SnGe7C4 in P3m1 (-0.5% uniaxial strain along [11-20]) was studied in r²SCAN (remark: without LO-TO splitting), where its highest zone-center phonon frequency equals 675 cm⁻¹.
Zn2Pb2STe2Se in Pm was studied in BEEF-vdW, where its mean electron effective mass equals 0.26 electron masses.
ordered HgSe0.625Te0.375 in P3m1 was studied in Stillinger-Weber (force field), where its volume equals 30 Å³ per atom.
Within r²SCAN, ε1-Cu3Ge in Pmmn is found to have a volume of 12 Å³ per atom.
Within r²SCAN, B2Al4Sb5As in P3m1 is found to have a volume of 25 Å³ per atom.
Within HSE03+SOC, Nb in Im-3m (+1.5% uniaxial strain along [001], other dimensions held) is found to have a theoretical band gap of 0.0 eV. In experiments on unstrained Nb (Im-3m), the band gap is 0 eV (a metal, no gap).
LaBN2 in R-3m (ε_biax = -1.5% in the (10-10) plane) was studied in GGA-PBEsol, where its volume equals 16 Å³ per atom. When unstrained LaBN2 (P-1) is measured, the volume is 12.64 Å³/atom (diffraction).
Within HSE, TbKS2 in R-3m is found to have a theoretical band gap of 3.1 eV.
AuFr2Cl5 in P4/mmm was studied in HSE (remark: doubtful: it relaxed to a cell whose proportions differ from the given one's by over 8%), where its theoretical band gap equals 1.4 eV.
Within PET-OMat-S (machine-learned potential), NiTiCaAs2 in I-4m2 is found to have a shear modulus (Hill average) of 19.30 GPa, a Young's modulus (Hill average) of 52.79 GPa, an elastic constant C11 of 107.8 GPa, an elastic constant C12 of 61.00 GPa, an elastic constant C13 of 50.10 GPa and an elastic constant C33 of 75.92 GPa.
YSc6GaN8 in Cmmm was studied in HSE, where its formation energy equals -1.8 eV per atom.
Ru2SrO6 in P-31m (ε_biax = +1.6% in the (10-10) plane) was studied in PET-MAD-S 1.6 (machine-learned potential), where its volume equals 14 Å³ per atom.